Computed values

## YZn2Al (P6_3/mmc, hexagonal)
DFT (r2SCAN) results
density ρ: 5.433 g/cm³
mean NN distance: 2.699 Å
unit cell dimension a: 4.330 Å
c lattice constant: 9.285 Å
average of the 11 shortest interatomic distances from the Zn site: 2.882 Å

## KAg3ZnC6N6 (P312)
hybrid DFT (HSE06) results
density ρ: 2.824 g/cm³
mean NN distance: 1.485 Å
unit cell dimension a: 7.101 Å
c lattice constant: 7.865 Å
average of the 6 shortest interatomic distances from the Zn site: 2.157 Å

## HfSn2S6 (P-31m, trigonal)
r2SCAN+D3(BJ) results
density ρ: 4.872 g/cm³
mean NN distance: 2.563 Å
unit cell dimension a: 6.334 Å
c lattice constant: 5.966 Å
average of the 6 shortest interatomic distances from the Sn site: 2.565 Å

## V3IrRh (I4mm)
DFT (r2SCAN) results
density ρ: 10.94 g/cm³
mean NN distance: 2.530 Å

## InGa5P3Sb3 (P3m1)
DFT (r2SCAN) results
density ρ: 5.021 g/cm³
mean NN distance: 2.479 Å
unit cell dimension a: 4.141 Å
c lattice constant: 20.52 Å
average of the 4 shortest interatomic distances from the Ga site: 2.528 Å

## RaAs2O6 (P-31m, trigonal)
hybrid DFT (HSE06) results
density ρ: 6.233 g/cm³
mean NN distance: 1.940 Å
unit cell dimension a: 4.905 Å
c lattice constant: 6.032 Å
average of the 6 shortest interatomic distances from the As site: 1.838 Å

## PtAg3Au3In5 (P3m1)
DFT (r2SCAN) results
density ρ: 10.75 g/cm³
mean NN distance: 2.844 Å
average of the 15 shortest interatomic distances from the Pt site: 3.232 Å

## PrSeCl (P4/nmm, tetragonal)
DFT (PBEsol) results
density ρ: 6.092 g/cm³
mean NN distance: 2.920 Å
unit cell dimension a: 4.257 Å
c lattice constant: 7.682 Å
average of the 13 shortest interatomic distances from the Se site: 3.396 Å

## RuSi3O8 (Immm, orthorhombic)
DFT (r2SCAN) results
density ρ: 5.085 g/cm³
mean NN distance: 1.790 Å
unit cell dimension a: 5.603 Å
unit-cell parameter b: 5.976 Å
c lattice constant: 6.112 Å
average of the 6 shortest interatomic distances from the Si site: 1.800 Å

## PbCdS2 (P3m1)
DFT (r2SCAN) results
density ρ: 5.318 g/cm³
mean NN distance: 2.617 Å
unit cell dimension a: 4.197 Å
c lattice constant: 7.854 Å
avg. 1NN shell distance (S site): 2.649 Å

## NiPd5 (C2/m, monoclinic)
DFT (r2SCAN) results
density ρ: 11.35 g/cm³
mean NN distance: 2.709 Å
unit cell dimension a: 4.725 Å
unit-cell parameter b: 8.213 Å
c lattice constant: 4.720 Å
interaxial angle β in the conventional cell: 109.3 °

## Mn2Mo (C2/m, monoclinic)
DFT (r2SCAN) results
remark: doubtful
density ρ: 8.025 g/cm³
mean NN distance: 2.581 Å
unit cell dimension a: 8.923 Å
unit-cell parameter b: 4.346 Å
c lattice constant: 5.256 Å
interaxial angle β in the conventional cell: 123.3 °

## tungsten (W) (Cccm, orthorhombic)
DFT (r2SCAN) results
density ρ: 18.71 g/cm³
mean NN distance: 2.700 Å
unit cell dimension a: 2.743 Å
unit-cell parameter b: 5.129 Å
c lattice constant: 13.92 Å
average of the 10 shortest interatomic distances from the W site: 2.801 Å
measured: W (bcc, Im-3m): density 19.3 g/cm³ (wire)

## Sc3ZnS (Cmcm, orthorhombic)
DFT (r2SCAN) results
density ρ: 3.851 g/cm³
mean NN distance: 2.566 Å
unit cell dimension a: 3.626 Å
unit-cell parameter b: 11.69 Å
c lattice constant: 9.450 Å
average of the 6 shortest interatomic distances from the S site: 2.512 Å

## Y5AsSe4 (Immm, orthorhombic)
DFT (r2SCAN) results
density ρ: 5.768 g/cm³
mean NN distance: 2.869 Å
unit cell dimension a: 4.088 Å
unit-cell parameter b: 5.762 Å
c lattice constant: 20.42 Å
average of the 6 shortest interatomic distances from the Y site: 2.887 Å

## matlockite-type BaFCl
DFT (PBEsol) results
density ρ: 4.664 g/cm³
mean NN distance: 2.815 Å
unit cell dimension a: 4.358 Å
c lattice constant: 7.189 Å
average of the 9 shortest interatomic distances from the Cl site: 3.285 Å
measured: density 4.51 g/cm³ (tetragonal, 291 K), a = 4.416, c = 7.248 Å (diffraction)

## Ag3Cu5 (Cm, monoclinic)
DFT (r2SCAN) results
density ρ: 9.638 g/cm³
mean NN distance: 2.561 Å
unit cell dimension a: 17.33 Å
unit-cell parameter b: 2.732 Å
c lattice constant: 4.677 Å
interaxial angle β in the conventional cell: 93.53 °

## Mo8Co (I4/mmm)
DFT (r2SCAN) results
density ρ: 10.01 g/cm³
mean NN distance: 2.688 Å
unit cell dimension a: 9.347 Å
c lattice constant: 3.139 Å
average of the 8 shortest interatomic distances from the Co site: 2.689 Å

## Ag2ZnGeSe4 (I-42m, tetragonal)
DFT (r2SCAN) results
density ρ: 5.599 g/cm³
mean NN distance: 2.465 Å
unit cell dimension a: 5.629 Å
c lattice constant: 12.54 Å
average of the 4 shortest interatomic distances from the Se site: 2.536 Å

## Hf8Pt (I4/mmm, tetragonal)
DFT (r2SCAN) results
density ρ: 14.30 g/cm³
mean NN distance: 2.953 Å
unit cell dimension a: 10.69 Å
c lattice constant: 3.300 Å
average of the 14 shortest interatomic distances from the Hf site: 3.217 Å

## ZnWO4 (C2)
hybrid DFT (HSE06) results
density ρ: 7.385 g/cm³
mean NN distance: 1.838 Å
unit cell dimension a: 9.566 Å
unit-cell parameter b: 11.90 Å
c lattice constant: 6.825 Å
interaxial angle β in the conventional cell: 133.5 °
measured: ZnWO4 (sanmartinite (wolframite type), P2/c): density 7.872 g/cm³ (298 K, X-ray density, X-ray diffraction)

## Sc4ZrN (C2/c)
DFT (r2SCAN) results
density ρ: 3.901 g/cm³
mean NN distance: 2.384 Å
unit cell dimension a: 14.55 Å
unit-cell parameter b: 5.691 Å
c lattice constant: 6.100 Å
interaxial angle β in the conventional cell: 106.0 °

## B7N3P3As (Imm2, orthorhombic)
DFT (r2SCAN) results
density ρ: 3.640 g/cm³
mean NN distance: 1.792 Å
unit cell dimension a: 2.975 Å
unit-cell parameter b: 2.982 Å
c lattice constant: 29.37 Å
avg. 1NN shell distance (B site): 1.816 Å

## Sr4PbO5 (I4/mmm, tetragonal)
DFT (r2SCAN) results
density ρ: 6.103 g/cm³
mean NN distance: 2.567 Å
unit cell dimension a: 3.663 Å
c lattice constant: 25.86 Å
average of the 6 shortest interatomic distances from the O site: 2.589 Å